Simulation summary

* monoclinic Co3Ni2Cu2 in C2/m, #12: PBEsol formation energy from the elements 0.06 eV/atom
* triclinic C17H22B10 in P-1, #2, at 4 GPa: rVV10 (remark: doubtful) CBM effective mass 2.79 m₀
* monoclinic C5H4N2O2 in P2_1/m, #11, at 2 GPa: HSE06+D3(BJ) (remark: doubtful) hole effective mass mh* harmonically averaged over directions 5.805 m₀
* beta-Li3PO4 in Pmn21, -2% uniaxial strain along [100]: PET-OMat-S (machine-learned potential) volume 9.8 Å³ per atom [experiment: unstrained Li3PO4 (Pmn21): volume = 9.72 Å³/atom (diffraction)]
* rhombohedral BaMgAgGa in R3m, #160, at 6 GPa: r2SCAN density of states within about 0.2 eV of the Fermi energy 0.535 states/eV per atom, Fermi velocity averaged over the Fermi surface 3.685 10⁵ m/s
* W2SSe3 in Pmm2: HSEsol calculated band gap 1.31 eV
* monoclinic Ca2GeSe4 in P2_1/m, #11: PBEsol CBM effective mass 0.51 m₀
* orthorhombic ordered Ba0.75Sr0.25NiO2 in Imm2, #44, uniaxially strained by -1% along [001]: PBEsol E_strained − E_unstrained 0.709 meV per atom, uniaxial stress (tension positive) -1.356 GPa
* hexagonal FeWP2 in P6_3/mmc, #194: LDA (remark: doubtful: the average over energy may be far from the value at the Fermi level itself, and can even change the other way) density of states within about 0.4 eV of the Fermi energy 0.714 states/eV per atom
* rhombohedral dimanganese trisulfide in R-3c, #167, (0001) biaxial strain, ε∥ = -1.5%, ε⊥ = 0: HSE06 highest spin moment of any atom 3.370 Bohr magnetons
* C3H12AlN in R3m: r²SCAN+rVV10 (remark: doubtful) hole effective mass mh* harmonically averaged over directions 3.393 m₀
* tetragonal CdMnSi in P4/nmm, #129, with the lattice vectors of MgMnSi: SevenNet-0 (machine-learned potential) (remark: doubtful: it relaxed to a cell whose proportions differ from the given one's by over 8%) elastic stiffness constant C11 128.6 GPa, elastic stiffness constant C12 80.74 GPa, elastic stiffness constant C13 95.79 GPa, elastic stiffness constant C33 155.5 GPa, elastic stiffness constant C44 -20.65 GPa
* cubic aluminium nitride in Fm-3m, #225, uniaxially strained by +0.75% along [001]: r²SCANh calculated band gap 6.17 eV [experiment: unstrained AlN (phase not stated): band gap = 6.2 eV (extrapolated to 0 K, Varshni fit)]
* BTe3O3F15 in P63/m, +1.5% biaxial strain in the (0001) plane: rVV10 CBM effective mass 1.20 m₀
* rhombohedral ordered Mg0.8Zn0.2S in R3m, #160, uniaxially strained by +0.75% along [11-20]: HSE06 calculated band gap 3.87 eV
* hexagonal W2Ir3Co3 in P-6m2, #187, (11-20) biaxial strain, ε∥ = +1.5%, ε⊥ = 0: PBEsol net magnetization 0.20 μB per atom
* tetragonal Fe2Co3Cu3 in P-4m2, #115, +2% uniaxial deformation along [110], cell otherwise fixed: PBEsol density of states within about 0.2 eV of the Fermi energy 0.707 states/eV per atom, spin polarization near the Fermi level -52.15 %, highest spin moment of any atom 2.673 Bohr magnetons, uniaxial stress (tension positive) 6.088 GPa
* orthorhombic SrRuAl2 in Cmcm, #63: SCAN+rVV10 density of states within about 0.2 eV of the Fermi energy 0.690 states/eV per atom
* trigonal Cu2SnBi in P-3m1, #164, P-3m1 ordered phase, 25% dissimilar pairs: N12 density of states within about 0.4 eV of the Fermi energy 0.371 states/eV per atom
* monoclinic Ba2BiTaO6 in C2/m, #12: HSE06 calculated band gap 3.46 eV [experiment: Ba2BiTaO6 (R-3): band gap = 3.2 eV (film, 40 nm, optical absorption)]
* Ag7Zn3 in C2/m, -3% biaxial strain in the (001) plane, other dimensions held: SOGGA11 density of states within about 0.2 eV of the Fermi energy 0.241 states/eV per atom
* In2C3N6 in C2/m: PBEsol volume 11.4 Å³ per atom
* trigonal Ti3Al3CN5 in P3m1, #156: r²SCAN+rVV10 calculated band gap 0.00 eV
* rhombohedral Pb7S3Se3Te in R3m, #160, (0001) biaxial strain, ε∥ = +2%, ε⊥ = 0: r2SCAN average nearest-neighbor distance 3.090 angstrom, min. Te–1NN distance 3.259 angstrom, distance from tellurium to the furthest atom in its first coordination sphere 3.259 angstrom